1T-hafnium(IV) selenide, ultrathin sheet, number of layers: 1
functional: LAK
remark: doubtful: it includes the strain energy of another functional's geometry
formation energy: -1.4 eV per atom

monoclinic MoSeTe in C2/m, monoclinic, ultrathin sheet, number of layers: 1
functional: PBE+D3(BJ)
formation energy: -0.3 eV per atom

B20 AlPt in P2_13, cubic
functional: DFT-PBEsol
remark: doubtful: it includes the strain energy of another functional's geometry
formation energy: -1.0 eV per atom
experiment: formation enthalpy -199.9 kJ/mol, or -1.036 eV/atom (quoted from the de Boer and Pretorius compilations)

RbF in Fm-3m
functional: SevenNet-0 (machine-learned potential)
formation energy: -2.7 eV per atom
experiment: formation enthalpy -553.1 kJ/mol (298 K)